DFT results

* cubic BAs (F-43m): r²SCAN0 static dielectric constant 9
* chalcopyrite ZnSiP2 (I-42d, tetragonal): HSE06+D3 formation energy -0.4 eV per atom [experimental value: formation enthalpy -0.321 eV/atom]
* monoclinic GeP (C2/m, monoclinic): PBEsol V/N 20 Å^3/atom [experimental value: volume 20.75 Å³/atom (90 K, diffraction)]
* corundum-type Mg4Ta2O9, at the r2SCAN geometry: G₀W₀@HSE06 calculated band-gap energy 7.3 eV
* Lu5Si3 (P63/mcm): MACE-MPA-0 (a learned potential that was trained on PBE), at its own relaxed structure and not DFT's V/N 23 Å^3/atom [experimental value: volume 22.35 Å³/atom (diffraction)]
* Rb2Cu2TiS4 (P4_2/mcm, tetragonal): vdW-DF-cx V/N 22 Å^3/atom [experimental value: volume 22.95 Å³/atom (153 K, diffraction)]
* YbB6 (Pm-3m, cubic): LAK net magnetization 0.0 μB per atom
* Ba2YCu3O7 (Pmmm, orthorhombic): SCAN (remark: in its own antiferromagnetic order) net magnetization 0.0 μB per atom
* IrGe (Pnma, orthorhombic): PBE a 5.607 angstrom, lattice constant b 3.606 angstrom, cell length c 6.337 angstrom [experimental value: a = 5.605, b = 3.484, c = 6.296 Å (orthorhombic MnP-type, Pnma setting, single crystal X-ray diffraction, on the paper's own axes)]
* alpha-VIr: AM05 V/N 13 Å^3/atom [experimental value: volume 13.67 Å³/atom (diffraction)]
* merenskyite (PdTe2): r²SCANh formation energy -0.3 eV per atom [experimental value: formation enthalpy -75.75 kJ/mol (298.15 K, solution calorimetry)]
* RuIn3 (P4_2/mnm, tetragonal): B3LYP a 7.111 angstrom, cell length c 7.442 angstrom [experimental value: a = 7.003, c = 7.247 Å (diffraction)]
* Cr3Si-type Mo3Al: r2SCAN a 4.946 angstrom [experimental value: a = 4.95 Å (A15)]
* Co2TiSi (Fm-3m, cubic): RPBE Co spin moment 1.05 Bohr magnetons, Ti spin moment 0.03 Bohr magnetons
* ThSi (Pnma): LAK a 8.037 angstrom, lattice constant b 4.160 angstrom, cell length c 5.982 angstrom [experimental value: a = 7.88, b = 4.15, c = 5.89 Å (diffraction, on the paper's own axes)]
* niningerite (MgS): rev-vdW-DF2 c33 148 GPa, c44 55.6 GPa, c66 55.6 GPa
* FeGa3 (P4_2/mnm, tetragonal): r²SCAN+D3 a 6.161 angstrom, cell length c 6.454 angstrom [experimental value: a = 6.263, c = 6.555 Å (diffraction)]
* PrLuSe3 (Cmcm, orthorhombic): r²SCAN+D3 V/N 26 Å^3/atom [experimental value: volume 25.67 Å³/atom (193 K, diffraction)]
* LaVI5O16 (P2_1/c, monoclinic): BLYP V spin moment 0.65 Bohr magnetons
* cubic LiI, structure relaxed with r2SCAN+rVV10: PBEsol (remark: on the structure from r²SCAN+rVV10) clamped-ion dielectric permittivity ε(∞) 4.25 [experimental value: electronic permittivity 3.8]
* chalcopyrite MgSiP2: BEEF-vdW V/N 21 Å^3/atom [experimental value: volume 20.65 Å³/atom (diffraction)]
* Ni2TaAl (Fm-3m): HSEsol V/N 13 Å^3/atom
* Cs2Hg3S4 (Ibam, orthorhombic): rVV10 a 6.346 angstrom, lattice constant b 11.855 angstrom, cell length c 14.402 angstrom [experimental value: a = 6.278, b = 11.601, c = 14.431 Å (293 K, diffraction, on the paper's own axes)]
* antifluorite K2S: RPBE V/N 37 Å^3/atom [experimental value: volume 33.65 Å³/atom (diffraction)]
* Ca3Ga3TaSi2O14 (P321, trigonal): B3LYP a 8.218 angstrom, cell length c 5.006 angstrom [experimental value: a = 8.098, c = 4.977 Å (single crystal, 100 K, single-crystal X-ray diffraction)]
* RhSn2 (I4/mcm): OFR2 V/N 19 Å^3/atom [experimental value: volume 19.25 Å³/atom (diffraction)]
* Fe2MnGa (Fm-3m): r²SCAN0 Fe spin moment 3.30 Bohr magnetons, Mn spin moment 4.20 Bohr magnetons
* LaRu4P12 (Im-3, cubic): revTPSS net magnetization 0.0 μB per atom
* half-Heusler ZrCoSb: optB86b-vdW B0 143 GPa [experimental value: bulk modulus 135 GPa]
* trirutile NiTa2O6: AM05 V/N 11 Å^3/atom [experimental value: volume 11.33 Å³/atom (diffraction)]
* NiAs-type NiS: BEEF-vdW polycrystalline shear modulus G 28.8 GPa, polycrystalline elastic modulus E 79.0 GPa, polycrystalline Poisson's ratio ν 0.370, c11 157 GPa, c12 84.7 GPa, c13 65.4 GPa
* AlB2-type TaB2 (P6/mmm, hexagonal): r2SCAN polycrystalline shear modulus G 205 GPa, polycrystalline elastic modulus E 506 GPa, polycrystalline Poisson's ratio ν 0.235, c11 622 GPa, c12 148 GPa, c13 220 GPa [experimental value: shear modulus 228 GPa (powder), Young's modulus 551 GPa (powder)]